trigonal BaCu2GeS4 in P3_121, No. 152
functional: DFT-HSE06
formation enthalpy: -0.98 eV/atom

chalcopyrite cadmium silicon arsenide in I-42d, No. 122, temperature: 300, mass of: Cd, mass: 28.1
functional: Boltzmann equation in r²SCAN, with Cd's mass set to 28.1
wave-like tunneling fraction of the lattice thermal conductivity at 300 K from the Boltzmann transport equation in r2SCAN with the mass of one element altered: 0.74 %
r2SCAN BTE 4ph share of heat-carrying phonon scattering at T = 300 K with mass substitution on one element: 15.0 %
mean free path Λ_50 at which the normalized cumulative κ_lat reaches 0.5 (r²SCAN BTE, one element's mass modified, T = 300 K): 207.8 nm
BTE-calculated LTC along the a axis at 300 K using r2SCAN with one element assigned a different mass: 16.56 W m-1 K-1
b-direction κ_ph at 300 K from the Peierls–Boltzmann equation at the r²SCAN level, with one element assigned a different atomic mass: 16.56 W m-1 K-1
r²SCAN Boltzmann transport lattice thermal conductivity κ_lat along c at 300 K with an artificial mass for one element: 14.22 W m-1 K-1

hexagonal GdV6Sn6 in P6/mmm, No. 191
functional: DFT-r2SCAN
maximum atomic magnetic moment μ_max: 7.17 μ_B
magnetization: 0.23 T
abs(P(E_F)): 15 %
energetic preference for ferromagnetism over the lowest-lying alternative ordering: -56 meV per magnetic atom
measured: saturation moment per atom = 0.5385 μB (MgFe6Ge6-type hexagonal, single crystal, in a saturating field, 2 K, isothermal magnetisation)

cubic Gd3YO6 in Ia-3, No. 206
functional: DFT-r2SCAN
maximum atomic magnetic moment μ_max: 6.85 μ_B
magnetization: 0.00 T
energetic preference for ferromagnetism over the lowest-lying alternative ordering: -4 meV per magnetic atom

orthorhombic Sr7HfN6 in Pbcn, No. 60
functional: DFT-r2SCAN
calculated density: 5.17 g/cm^3
energy relative to competing phases: 25 meV per atom
cohesive energy E_c: 4.37 eV/atom

orthorhombic neodymium orthoferrite in Pnma, No. 62, (100) facet
functional: r²SCAN+U
surface energy γ: 1.31 J/m2

hexagonal Er5HgTl3 in P6_3/mcm, No. 193, (0001) facet
functional: DFT-r2SCAN
remark: perhaps lowered by a distortion
surface energy γ: 1.08 J/m2

orthorhombic Cu2MgSiS4 in Pmn2_1, No. 31
functional: an optimally tuned hybrid with spin-orbit coupling
computed E_gap: 3.44 eV
measured: band gap = 3.2 eV (orthorhombic)

ScTi2Al5 in I4/mmm
functional: DFT-r2SCAN
K_0: 105 GPa

orthorhombic Cs2NaNbSe4 in Fddd, No. 70
functional: DFT-HSE06
computed E_gap: 2.79 eV

wurtzite-stannite Cu2CdGeS4 in Pmn21
functional: DFT-HSE06
computed E_g^dir: 1.67 eV
measured: band gap = 2.04 eV (powder, external quantum efficiency edge)

MgCd2ZnSe4 in I-4
functional: r²SCAN+rVV10
maximum acousto-optic figure of merit M_2 for longitudinal waves: 4.99 10⁻¹⁵ s³/kg
maximum Brillouin figure of merit n⁷p²/(ρv): 16.5 10⁻⁹ m² s/kg
pressure coefficient of the mean refractive index: -2.72 10⁻³ per GPa
stress-optical constant C_max: 28.96 per TPa

orthorhombic ordered Zr0.25Ti0.75N in Cmmm, No. 65
functional: DFT-PBEsol
K_0: 288 GPa

orthorhombic Ca2ZnSi in Amm2, No. 38, spin-orbit: if heavy
functional: DFT-r2SCAN
lowest principal value of ρ_e-ph at 300 K from r2SCAN with any correction for spin-orbit interaction: 27.87 μΩ cm
ρ_max/ρ_min over directions (r2SCAN, SOC-corrected where applicable): 1.89
r2SCAN Ziman electron-phonon resistivity at 77 K, SOC-corrected where applicable: 5.24 μΩ cm
r2SCAN phonon-limited temperature coefficient of resistivity α at 300 K with any correction for spin-orbit coupling: 0.364 % per K
Drude relaxation time at 300 K (r2SCAN, with any spin-orbit correction): 18.1 fs
r²SCAN intraband plasma frequency with spin-orbit coupling correction, if any: 2.79 eV

tetragonal Li2ZnGeS4 in I-4, No. 82
functional: DFT-HSE06
formation enthalpy: -1.01 eV/atom

Mg2AuGa3 in P3m1
functional: DFT-r2SCAN
average volume per atom: 18.6 A^3/atom